Simulation summary

| Crystal | Symmetry | Case | Theory | Remark | Result | lab value |
|---|---|---|---|---|---|---|
| lanthanum bismuth aluminum oxide (LaBiAl$_{2}$O$_{6}$) | No. 44 | - | RS-DDH+SOC | doubtful: the result may owe much to the strain of another method's geometry | theoretical minimum direct energy gap 4.769 eV | - |
| AuS$_{3}$Sb | No. 36 | - | HSE06+D3(BJ) | - | theoretical minimum direct energy gap 1.372 eV; orientationally averaged effective hole mass (harmonic average) 0.950 m_0 | - |
| CsNa2BN2 | I4/mmm | - | HSE | - | theoretical minimum direct energy gap 3.625 eV | - |
| AlBN2 | R3m | at 6 GPa | HSE | - | theoretical minimum direct energy gap 5.436 eV | - |
| As$_{3}$Ga$_{3}$InSb | No. 38 | under 2 GPa pressure | r²SCAN | - | theoretical minimum direct energy gap 0.464 eV | - |
| CdPb$_{4}$S$_{3}$Se$_{2}$ | No. 107 | under biaxial strain of +2.25% in the (110) plane, other dimensions fixed | r²SCAN | - | theoretical minimum direct energy gap 1.046 eV | - |
| RhAlBr6 | C2 | - | LC-ωPBE | - | theoretical minimum direct energy gap 8.331 eV | - |
| ordered Mg$_{0.25}$Cd$_{0.75}$O | No. 215 | under uniaxial strain of +1.5% in the [110] direction, other dimensions fixed | HSE | - | theoretical minimum direct energy gap 1.793 eV; strain energy per atom 1.670 meV/atom; uniaxial stress σ (positive in tension) 2.358 GPa | - |
| C2INO | P-1 | at 2 GPa | r2SCAN+D3(BJ) | - | theoretical minimum direct energy gap 1.675 eV | - |
| ordered InAs$_{0.8}$Sb$_{0.2}$ | No. 82 | shear strain of +2.4% between the [001] and [110] directions | revM06 | doubtful: the step to a band edge, which was taken from another method's bands, may not hold here | theoretical minimum direct energy gap 1.483 eV | - |
| NaNCO | R3m | at 10 GPa | GW (G0W0 from PBE) | - | theoretical minimum direct energy gap 8.109 eV | - |
| magnesium selenide (MgSe) | No. 136 | +1.6% biaxial strain parallel to (100) | r2SCAN+D3(BJ) | - | theoretical minimum direct energy gap 3.254 eV | unstrained MgSe (zinc blende, F-43m): band gap = 4.05 eV (300 K) |
| zinc-blende gallium nitride | - | under 12 GPa pressure | HSEsol | - | theoretical minimum direct energy gap 3.537 eV | GaN (zincblende, F-43m) at ambient pressure: band gap = 3.3 eV (0 K, direct) |
| M-type lutetium tantalate | - | uniaxial [001] strain of -1.5% | HSE | - | theoretical minimum direct energy gap 5.886 eV | - |
| HfPt2S5Se | P3m1 | - | HSE06+D3(BJ) | - | theoretical minimum direct energy gap 1.708 eV; orientationally averaged effective hole mass (harmonic average) 0.691 m_0 | - |
| Cs3Bi2Br9 | P-3m1 | +3% biaxial strain in the (0001) plane | HSE | - | theoretical minimum direct energy gap 3.299 eV; strain energy per atom 3.205 meV/atom; mean in-plane stress σ$_{∥}$ (positive = tensile) 0.381 GPa | unstrained Cs3Bi2Br9 (layered vacancy-ordered triple perovskite, P-3m1): optical gap = 2.58 eV (powder, 300 K, diffuse reflectance) |
| AlAsIn$_{2}$Sb$_{2}$ | No. 119 | - | r²SCAN | - | theoretical minimum direct energy gap 0.452 eV | - |
| MgSe$_{3}$TeZn$_{3}$ | No. 25 | - | TPSSh | - | theoretical minimum direct energy gap 2.079 eV | - |
| NaCd2AlS4 | I-42m | - | HSE | - | theoretical minimum direct energy gap 3.125 eV; orientationally averaged effective hole mass (harmonic average) 0.827 m_0; Hill shear modulus 17.48 GPa; Young's modulus (Voigt–Reuss–Hill average) 47.08 GPa; elastic tensor component C$_{11}$ 75.80 GPa; elastic tensor component C$_{12}$ 43.68 GPa | - |
| GeLi$_{2}$MgSSe$_{3}$ | No. 1 | - | GGA-PBEsol | - | theoretical minimum direct energy gap 2.203 eV | - |
| ordered CdS$_{0.5}$Se$_{0.5}$ | No. 115 | - | HSE12 | - | theoretical minimum direct energy gap 2.007 eV | - |
| famatinite-type AsCu$_{3}$Se$_{4}$ | - | shear strain of +3% between the [110] and [001] directions | HSE | doubtful | theoretical minimum direct energy gap 0.363 eV | unstrained AsCu3Se4 (I-42m): band gap = 0.88 eV (298 K) |
| As$_{2}$In$_{5}$PSb$_{2}$ | No. 44 | shear strain of +1.2% between the [100] and [001] directions | HSE | - | theoretical minimum direct energy gap 0.301 eV | - |
| B$_{2}$F$_{10}$Li$_{3}$Na | No. 12 | +0.5% biaxial strain parallel to (001) | mBJ | - | theoretical minimum direct energy gap 12.31 eV | - |